DFT results

[GGA-PBEsol] O6SbTi2Tl [Amm2]: theoretical min. direct gap = 1.944 eV
[rSCAN] alpha-GeSe [Pnma]: directional harmonic mean hole mass ⟨1/mh*⟩⁻¹ = 0.315 m_0
[PET-OMat-S (machine-learned potential)] Al9Nb2TaTi4 [Pmmm], biaxial ε∥ = +1%, (010) plane: E_strained − E_unstrained = 2.202 meV per atom, mean in-plane stress (negative in compression) = 2.181 GPa
[PBE+D3(BJ)] ordered Cd0.5Hg0.5Br2 [P-4m2], biaxial ε∥ = +1.5%, (001) plane (remark: without LO-TO splitting): highest-frequency Γ mode without LO–TO splitting = 183 1/cm
[GGA-PBE] ordered HgS0.5Se0.5 [Cm], at the lattice parameters of Cd2SSe: ⟨dNN⟩ = 2.600 Å, mean distance between the mercury site and the 4 closest atoms = 2.628 Å
[PET-MAD-S 1.6 (machine-learned potential)] β-tridymite silicon(IV) oxide, (10-10) plane strained biaxially by +1.6%, remaining dimensions unchanged: E_strained − E_unstrained = 8.735 meV per atom, mean in-plane stress (negative in compression) = 5.024 GPa
[GGA-PBE] δ-molybdenum mononitride [P63mc], -1% [0001] uniaxial strain: average Poisson strain = 0.324 %
[GGA-PBEsol] perovskite-type BRh3Y [Pm-3m]: density of states within about 0.2 eV of the Fermi energy = 0.693 states/eV per atom
[PBE+D4] GaBNAs [P3m1], on the lattice of GaBNP: frequency of the lowest Γ-point optical mode (negative values denote imaginary frequencies) = 123.6 1/cm
[SevenNet-l3i5 (machine-learned potential)] Cu2MnGeS4 [Pmn21]: V/N = 19.3 Å3/atom
[PW91] ordered Cd0.5Hg0.5S0.25Te0.75 [Pm]: K0 = 40 GPa
[GGA-PBEsol] Ga3AlP4 [P-4m2]: frequency of the lowest Γ-point optical mode (negative values denote imaginary frequencies) = 83.84 1/cm, average high-frequency dielectric constant = 10.07, orientationally averaged refractive index in the long-wavelength limit = 3.173
[MACE-MPA-0 (machine-learned potential)] SnSiSe4 [C2]: V/N = 33.2 Å3/atom
[GGA-PBE] Sr2PbTiO6 [P4mm], +0.5% uniaxial strain along [100]: electron effective mass m* = 0.30 m_0
[DFT-LDA] Mg3HgF8 [Pmmm]: formation energy = -3.05 eV per atom
[optB88-vdW] TiO2 [P42/nmc]: V/N = 10.0 Å3/atom; vs observed: TiO2 (P42/mnm): volume 10.41 Å³/atom (diffraction)